Calculated properties

| formula | symmetry | case | theory | remark | result | experiment |
|---|---|---|---|---|---|---|
| Cs₂BrI | P4/mmm | (110) slab, 12.4 Å film | PBEsol | - | CBM depth below vacuum 1.40 eV | - |
| intermetallic HfNi₃ | P6₃/mmc | (0001) slab, 8.6 Å film | r²SCAN | doubtful: it includes the strain energy of another functional's geometry | surface energy per unit area 2.30 J/m^2 | - |
| SrNbO3 | C2/m | F substituting for O (4-fold site), 1 in 18 | LDA | - | D(E) averaged from about 0.4 eV below to about 0.4 eV above EF 0.257 states/eV per atom | - |
| lead tin sulfide Pb₃Sn₂S₅ | C2/m | (010) slab, 11.7 Å film | PBEsol | - | CBM depth below vacuum 3.32 eV | - |
| sodium lithium copper chloride NaLi₂Cu₃Cl₆ | P31m | - | PBE+U | - | average volume per atom 21.8 A^3/atom | - |
| intermetallic Ag₆InSn | P4/mmm | - | r2SCAN+D3(BJ) | doubtful | D(E) averaged from about 0.4 eV below to about 0.4 eV above EF 0.298 states/eV per atom | - |
| barium titanium nickel antimonide BaTiNi₂Sb₂ | R3m | - | MACE-MPA-0 (machine-learned potential) | without LO-TO splitting | highest-frequency Γ mode without LO–TO splitting 237 cm^-1 | - |
| intermetallic FeCoPtNi | P4mm | (110) slab, 5.5 Å film | LDA | - | E_vac − EF 5.32 eV | - |
| NiTe₂ (nickel ditelluride) | - | slab model of the (101̄0) surface, about 10 Å thick, with P for the outermost Te | PBEsol | - | E_vac − EF 4.98 eV | - |
| 2H-moly disulfide | P6₃/mmc | Nb dopant on a Mo site (Nb_Mo), under +1.5% of biaxial strain in the (0001) plane, 1 in 8 | r²SCAN | - | calculated widest DOS gap near the Fermi level EF 0.471 eV; calculated HOMO-LUMO gap 0.000 eV | - |
| scandium indium oxide ScInO₃ | R3c | (112̄0) slab, 8.1 Å film | MACE-MPA-0 (machine-learned potential) | - | surface energy per unit area 1.31 J/m^2 | - |
| Mg₂Si (dimagnesium silicide) | Fm3̄m | neutral Mg vacancy (V_Mg), 24-atom cell | TASK | - | calculated widest DOS gap near the Fermi level EF 0.874 eV; calculated HOMO-LUMO gap 0.000 eV | undoped Mg2Si (Fm-3m): band gap 0.77 eV (extrapolated to 0 K) |
| ZrLa₄Si₂O₁₂ | R3̄ | - | HSE06@PBE | - | calculated bandgap energy 6.24 eV | - |
| ZnCd₅S₅Se | P2 | Sb dopant on a S site (Sb_S) (site 2 of 3), 1 in 10 | PBEsol | - | lattice parameter a 5.754 Å; lattice constant b 5.756 Å; c lattice constant 9.410 Å; average distance from the dopant site to its 4 nearest neighbors 2.716 Å; volume change per atom 2.451 % | - |
| molybdenum chromium nitride Mo₃CrN₄ | P6̄m2 | - | PBE | doubtful | average volume per atom 9.6 A^3/atom | - |
| ZrHfBa₂SO₅ | Imma | - | SevenNet-0 (machine-learned potential) | - | E_f -3.05 eV atom⁻¹ | - |
| Hf₂TiC₂N | I4mm | Mo dopant on a Hf site (Mo_Hf) (next to 2 C and 4 N), 1 in 10 | SCAN | - | D(E) averaged from about 0.4 eV below to about 0.4 eV above EF 0.196 states/eV per atom | - |
| Cd₅Se₄Te | I4̄m2 | - | PBE | without LO-TO splitting | highest-frequency Γ mode without LO–TO splitting 182 cm^-1 | - |
| VWS₂Se₂ | P3m1 | neutral W vacancy (Vac_W), 24-atom cell | PBE | - | D(E) averaged from about 0.4 eV below to about 0.4 eV above EF 0.521 states/eV per atom; spin polarization ratio near the Fermi energy -10.32 %; cell spin magnetic moment 3.005 μ_B; largest local spin magnetic moment μ_spin 0.940 μ_B | - |
| famatinite-type Cu₃AsSe₄ | - | Zn dopant on a Cu site (Zn_Cu) (site 1 of 2), 1 in 12 | WC | - | D(E) averaged from about 0.4 eV below to about 0.4 eV above EF 0.387 states/eV per atom | - |
| GeSi₂N₄ | Pm | neutral N vacancy (V_N) (site 6 of 8), 28-atom cell | PBE+D3(BJ) | doubtful | cell spin magnetic moment 0.431 μ_B; largest local spin magnetic moment μ_spin 0.095 μ_B | - |
| 2H-calcium digermanide | - | (101̄0) slab, 13.8 Å film | SevenNet-0 (machine-learned potential) | - | surface energy per unit area 0.65 J/m^2 | - |
| WMoSe3S | P3m1 | - | PBE+D3(BJ) | - | GH 44.55 GPa; Hill-averaged Young's modulus 106.8 GPa; formation energy referenced to the P6̄m2 phases of WMoSe₄ and WMoS₄ 14.11 meV/atom; ν_VRH 0.198 | - |
| Zn2STe | R3m | (11-20) surface, 8.2 Å film | PBE | - | average nearest-neighbour interatomic distance 2.390 Å; height difference between the highest and lowest nuclei in the film 7.082 Å; closest atom–atom distance 2.291 Å | - |